Calculated properties

At the HSE12s level, hexagonal Cu₄LaBa (P6/mmm) shows a volume per atom of 23.9 A^3/atom.
Experiment gives AlRbO2 (Fd-3m) a volume of 15.47 Å³/atom (diffraction). At the DFT-LDA level, tetragonal AlRbO₂ (I-42d) shows a volume per atom of 14.8 A^3/atom.
According to DSH, orthorhombic CuLi₄NBrCl (Imm2) (+1% biaxial strain parallel to (010), zero out-of-plane strain) has a computed energy gap of 3.85 eV.
According to HSE06 hybrid DFT, orthorhombic ordered Cs₀.₅Rb₀.₅AuSe (Amm2) has a volume per atom of 36.7 A^3/atom.
According to r2SCAN meta-GGA, orthorhombic In₂WSbO₈ (Cmmm) has a volume per atom of 12.3 A^3/atom.
According to DFT (PBEsol), rhombohedral PtCuF₆ (R-3) has a compression modulus of 38 GPa.
At the WC level, cubic BiHgMgLi (F-43m) shows a ΔE_f of -0.47 eV/atom.
At the GW (G0W0@HSE06) level, Tl2CdGeS4 (I-42m) shows a computed energy gap of 2.05 eV.